Simulation summary

compound & space group & case & expt. & theory & cell volume per atom [Å^3/atom] \\
\hline
trigonal Al₂Ta₃Ti₃C₄ & P3̄m1 & +0.8% biaxial strain in the (11-20) plane & - & MACE-MPA-0 (machine-learned potential) & 13.1 \\
ZnI2O6 & P21 & -0.75% biaxial strain in the (001) plane & - & DFT (PBEsol) & 14.1 \\
rhombohedral Cd₇S₅Se₂ & R3m & - & - & Stillinger-Weber (force field) & 25.6 \\
rhombohedral Cr₂S₃ & R3̄ & +2.4% uniaxial strain along [0001] & - & CHGNet 0.3.0 (machine-learned potential) & 17.7 \\
hexagonal CoRh & P6̄m2 & +2.4% biaxial strain in the (10-10) plane & - & SevenNet-l3i5 (machine-learned potential) & 12.9 \\
trigonal Pb₃CaBa₂O₉ & P3̄m1 & - & - & DFT (PBEsol) & 15.4 \\
ZrTiNbN3 & Imm2 & -0.75% uniaxial strain along [100] & - & DFT (PBE) & 10.8 \\
RhCo4Ag & P-6 & +3% biaxial strain in the (10-10) plane & - & MACE-MPA-0 (machine-learned potential) & 13.3 \\
tetragonal ZrHfN₂F₂ & P4̄m2 & +2% uniaxial strain along [110] & - & DFT (PBEsol) & 11.4 \\
tetragonal PbF₄ & I4/mmm & at 2 GPa & PbF4 (I4/mmm) at ambient pressure: volume = 14.48 Å³/atom (diffraction) & r2SCAN+D3(BJ) & 13.6 \\
K2AlBZrO6 & R3m & - & - & SCAN & 13.8 \\
Ba2TiSnO6 & Amm2 & -1% uniaxial strain along [001] & - & DFT (PBE) & 14.0 \\
Sn2HfTiO6 & Amm2 & +2.4% uniaxial strain along [001] & - & DFT (PBEsol) & 13.5 \\
Ag2Mg2CO & R3m & +0.8% biaxial strain in the (0001) plane & - & SevenNet-l3i5 (machine-learned potential) & 16.2 \\
orthorhombic Co₃Ca₂NaO₆ & Fmmm & - & - & PBE+U & 12.3 \\
trigonal Al₃AuCo & P3m1 & - & - & EAM (force field) & 16.9 \\